Computed values

Q: What does DFT-LDA give for MnNiSeTe (#156)?
A: The calculated VBM–CBM gap is 0.00 eV.

Task: estimate the AM05 result for MgSi8Ta11 (#83).
Answer: N(E) within ~0.4 eV of E_F 0.376 states/eV per atom

Q: What does vdW-DF-cx give for MnO3Sb (#107) (remark: doubtful: it includes the strain energy of another functional's geometry)?
A: The formation energy is -1.43 eV atom⁻¹.

Q: What does DFT (PBEsol) give for O3W (#221)?
A: The frequency of the lowest Γ-point optical mode (negative values denote imaginary frequencies) is -278.6 cm-1.

In the lab, unstrained Sb2Se3 (Pnma) shows a smallest direct gap of 1.22 eV.
Task: estimate the DFT-LDA result for Sb2Se3 (#62) (+1% uniaxial strain along [010]).
Answer: calculated direct gap E_g,dir 0.737 eV

When Nb (Im-3m) is measured, the bulk modulus is 170.2 GPa (bcc).
Q: What does DFT (PBEsol) give for bcc Nb?
A: The K_0 is 187 GPa.

Task: estimate the DFT (PBE) result for Fe3GeHf2 (#194).
Answer: formation energy -0.48 eV atom⁻¹

Task: estimate the DFT (PBEsol) result for TaNbW5Mo (R3m) (+1.6% biaxial strain in the (0001) plane).
Answer: cell volume per atom 16.4 Å³/atom

Task: estimate the PET-OMAD-S (machine-learned potential) result for Ba2BiO6Ta (#87) (-1.2% uniaxial strain along [001]).
Answer: E(ε) − E(0) 1.609 meV atom⁻¹ and longitudinal stress in uniaxial tension (+) or compression (−) -2.810 GPa

Experiment gives unstrained O2Si (Fd-3m) a volume of 15.04 Å³/atom (diffraction).
Q: What does DFT (PBE) give for ideal β-cristobalite O2Si (-1.2% uniaxial strain along [001])?
A: The cell volume per atom is 17.3 Å³/atom.

Q: What does DFT (PBEsol) give for N11Si6Y3 (#100) (-1.5% biaxial strain in the (110) plane)?
A: The m_e* is 1.93 m0.

Task: estimate the HSE06@PBE result for KBSi2O6 (P212121).
Answer: calculated direct gap E_g,dir 7.425 eV

Task: estimate the PW91 result for BiRbTl2 (#225).
Answer: cell volume per atom 35.7 Å³/atom

Q: What does DFT (PBE) give for Nb3Au (Pm-3n)?
A: The N(E) within ~0.2 eV of E_F is 1.491 states/eV per atom.

Q: What does DFT (PBE) give for HfN4Nb2Ta (#10)?
A: The formation energy is -1.17 eV atom⁻¹.

Task: estimate the DFT (PBEsol) result for Ge2NiPt (#11) (+1.5% biaxial strain in the (001) plane).
Answer: maximum first-shell Pt–neighbour separation r_max 2.935 Å and strain component in the direction normal to (001) -1.675 %